According to SCAN, tetragonal KCsH2Br4 in I422, no. 97 has an atomic volume of 31.5 Å^3/atom. According to r²SCAN, Al4SbTe3 in I4/mmm has an atomic volume of 24.5 Å^3/atom. According to LDA, zinc-blende cadmium(II) selenide in F-43m, no. 216 has an atomic volume of 27.4 Å^3/atom. When CdSe (P63mc) is measured, the volume is 28.05 Å³/atom (diffraction). According to GGA-PBEsol, orthorhombic Ru5Ta2W in Fmm2, no. 42 has an atomic volume of 14.7 Å^3/atom. According to r²SCAN, monoclinic ZnCsBr3 in C2/m, no. 12 has an atomic volume of 36.3 Å^3/atom. According to HSE03, cubic RuTiSrBaO6 in F-43m, no. 216 has an atomic volume of 12.3 Å^3/atom. At the PET-OMat-S (machine-learned potential) level, orthorhombic Zr3Hf3Sc2N8 in Fmmm, no. 69 shows an atomic volume of 11.8 Å^3/atom. At the rVV10 level, Mo2VSe6 in Cm shows an atomic volume of 21.0 Å^3/atom. According to GGA-PBEsol, cubic CoIrHfSc in F-43m, no. 216 has an atomic volume of 15.8 Å^3/atom. At the GGA-PBEsol level, tetragonal Al4CuNiPt2 in P4mm, no. 99 shows an atomic volume of 13.3 Å^3/atom. According to PET-MAD-S 1.6 (machine-learned potential), L12 Ir3Nb has an atomic volume of 14.8 Å^3/atom. Measurements on Ir3Nb (Pm-3m) find a volume of 14.75 Å³/atom (diffraction). At the MACE-MPA-0 (machine-learned potential) level, Mo5Sn in Cmmm shows an atomic volume of 16.5 Å^3/atom.